First-principles data

Q: What does r²SCAN give for PdTe2 (space group P-3m1)?
A: The total magnetic moment per atom is 0.0 Bohr magnetons per atom.

Task: estimate the r2SCAN+rVV10 result for brucite Mg(OH)2 (space group P-3m1).
Answer: total magnetic moment per atom 0.0 Bohr magnetons per atom

Q: What does r²SCAN give for Co2 Pd2 Pt6 Si1 (space group P4/mmm, No. 123)?
A: The shear elastic modulus is 71.6 GPa and the modulus of elasticity is 193 GPa.

Q: What does r2SCAN+rVV10 give for Cl2 I2 Th1 (space group C2/c, No. 15)?
A: The calculated band gap is 2.7 eV.

Q: What does r²SCAN give for Cd4 Gd1 Pt3 (space group Immm, No. 71) (remark: the magnetic order is undecided)?
A: The maximum atomic magnetic moment μ_max is 7.04 μ_B, the saturation magnetisation μ_0M_s is 0.52 T, the magnitude of the spin polarisation P at the Fermi energy is 8 % and the energy change from FM to the most stable non-FM ordering is 1 meV per magnetic atom.

Q: What does r2SCAN+rVV10 give for chalcopyrite cadmium tin phosphide (space group I-42d, No. 122)?
A: The shear elastic modulus is 31 GPa and the modulus of elasticity is 81 GPa.

Task: estimate the r2SCAN+D4 result for NSe2Br3 (space group C2).
Answer: mean atomic volume 29 Å^3/atom

Task: estimate the HSE06 result for Ba1 Mg3 Te4 (space group Ama2, No. 40).
Answer: calculated minimum direct band gap 3.10 eV

Q: What does r2SCAN+rVV10 give for CsYbI3 (space group Pnma)?
A: The density is 5.38 g/cm^3, the ΔE vs. competing phases is -22 meV/atom and the atomization energy per atom is 3.27 eV/atom.

Q: What does r²SCAN give for Os1 W1 (space group P4/mmm, No. 123)?
A: The density is 20.72 g/cm^3, the ΔE vs. competing phases is 131 meV/atom, the atomization energy per atom is 7.94 eV/atom and the density of states at the Fermi level is 0.84 per eV per atom.

Q: What does r2SCAN+rVV10 give for Mn1 S6 Ti3 (space group R-3, No. 148)?
A: The maximum atomic magnetic moment μ_max is 4.00 μ_B, the saturation magnetisation μ_0M_s is 0.21 T, the magnitude of the spin polarisation P at the Fermi energy is 58 % and the energy change from FM to the most stable non-FM ordering is 5 meV per magnetic atom.

Task: estimate the r²SCAN result for Mn1 Pb3 S4 (space group P4/nmm, No. 129).
Answer: total magnetic moment per atom 0.0 Bohr magnetons per atom

Task: estimate the r2SCAN+rVV10 result for Cl6 F1 Na3 Th1 (space group P6₃mc, No. 186).
Answer: density 3.57 g/cm^3, ΔE vs. competing phases 37 meV/atom and atomization energy per atom 4.20 eV/atom

Task: estimate the HSE06 result for B2 Mg1 O6 Si1 (space group R-3, No. 148).
Answer: ΔE_f -2.7 eV/atom

Q: What does r2SCAN+U give for melilite-type La₂Be₂GeO₇ (nonmagnetic calculation)?
A: The mean atomic volume is 12 Å^3/atom.
Experiment gives La2Be2GeO7 (P-421m) a volume of 12.26 Å³/atom (diffraction).

Q: What does r²SCAN give for Co1 Ni5 (space group R32, No. 155)?
A: The mean atomic volume is 11 Å^3/atom.